DFT results

| Formula | Symmetry | Case | Functional | Remark | EA [eV] | measured |
|---|---|---|---|---|---|---|
| BaSrMgAs2(010) | Cmc2_1 | slab thickness = 17.3 Å | HISS+SOC | - | 1.5 | - |
| CaHgBr2(11-20) | R-3m | slab thickness = 8.3 Å | r2SCAN | - | 2.4 | - |
| ordered Mg0.5Hg0.5S(010) | Cm | slab thickness = 6.2 Å | HSE06 | - | 3.7 | - |
| BaAu2SnS4(010) | I222 | slab thickness = 3.8 Å | MS0 | - | 3.6 | - |
| MgSn3O4 | C2/m | freestanding sheet, 2 monolayers | r2SCAN | - | 3.0 | - |
| Tl2Cu2GeTe4(110) | Fmm2 | slab thickness = 16.5 Å | PBEsol | - | 4.5 | - |
| KPF6(11-20) | R-3 | slab thickness = 11.0 Å | vdW-DF-cx | - | 1.2 | - |
| CsGdTe4(100) | P4/nbm | slab thickness = 6.8 Å | r2SCAN | - | 3.8 | - |
| AuAsTe | Cm | (010) surface, 6.0 Å film | mBEEF | - | 5.1 | - |
| Mg2Cd3STe4 | Imm2 | (100) surface, 6.7 Å film | PBEsol | - | 3.6 | - |
| CsScGeBr6(11-20) | P312 | slab thickness = 10.5 Å | HSE06 | - | 2.9 | - |
| BaPdTe | - | slab cut parallel to the (110) plane, thickness ≈ 11 Å, indices referred to the ordered cell, Sr substituted for the outermost Ba | LDA | - | 3.1 | - |
| CdZn3S2Te2 | P3m1 | (11-20) surface, 6.2 Å film | r2SCAN | - | 3.5 | - |
| Pb3Sn2S3Se2 | I4mm | (110) surface, 11.8 Å film | HSE06 | - | 3.0 | - |
| zinc-blende ZnPo(110) | - | slab thickness = 20.0 Å | r2SCAN | - | 4.2 | - |
| Sr2CuO2Br(11-20) | R-3m | slab thickness = 8.0 Å | r²SCAN+SOC | - | 1.4 | - |
| GaAl2N3(010) | Cc | slab thickness = 14.1 Å | r²SCAN+rVV10+SOC | - | 3.1 | - |
| ordered Sb2Se0.5Te2.5 | - | freestanding sheet | HSE06@PBE | - | 4.1 | - |
| BaPb4Se5(010) | Immm | slab thickness = 6.2 Å | r2SCAN | - | 2.7 | - |
| AsP3 | - | sheet | HSE12s | doubtful | 3.8 | - |
| CuAlSe2(101) | P4_2/m | slab thickness = 8.3 Å | HSE12 | - | 3.4 | - |
| MoTe2 | P-6m2 | freestanding sheet, 2 monolayers | r²SCAN+rVV10 | - | 3.9 | MoTe2 (P63/mmc): electron affinity 4.14 eV (film, 5.6 nm, UPS valence edge combined with the Tauc gap) |
| ScOI | - | sheet | r²SCAN+D3(BJ)-ATM | - | 3.7 | - |
| Rb2LiIrH6 | P-3m1 | (11-20) surface, 8.9 Å film | LDA | - | 2.0 | - |